| Compound | Symmetry | System | Functional | Remark | Calculated E_gap [eV] | observed |
|---|---|---|---|---|---|---|
| sodium tetraiodoaluminate | - | 2D sheet | DFT-r2SCAN | - | 2.17 | - |
| ScVMo2 | P2/m | +1.5% biaxial strain in the (010) plane | DFT (LDA) | - | 0.00 | - |
| In2GaAlO6 | R3 | - | HSE06@PBE | - | 3.47 | - |
| Ga3Sb2N | - | 2D sheet | HSE03 | doubtful: the step to a band edge, which was taken from another method's bands, may not hold here | 0.00 | - |
| ordered OsGe0.25Si0.75 | R3 | -1.5% biaxial strain in the (11-20) plane | DFT (LDA) | - | 0.35 | - |
| Sb4SeTe5 | C2/m | - | HSE06@PBE | doubtful: the step to a band edge, which was taken from another method's bands, may not hold here | 0.00 | - |
| PbGe2SiO8 | Cmmm | - | DFT-PBE | - | 0.77 | - |
| ZnFeTe2 | Pmmm | - | DFT-PBEsol | - | 0.00 | - |
| WSe3 | P-421m | - | HSE06@PBE | - | 1.30 | - |
| tetragonal barium titanate | P4mm | - | optB88-vdW | - | 1.73 | band gap = 3.2 eV |
| Y2PdZnSn4 | P4/mmm | - | DFT-PBE | - | 0.00 | - |
| ordered Ta1.5Nb0.5O5 | Pmm2 | - | PBE0@PBE | - | 4.32 | - |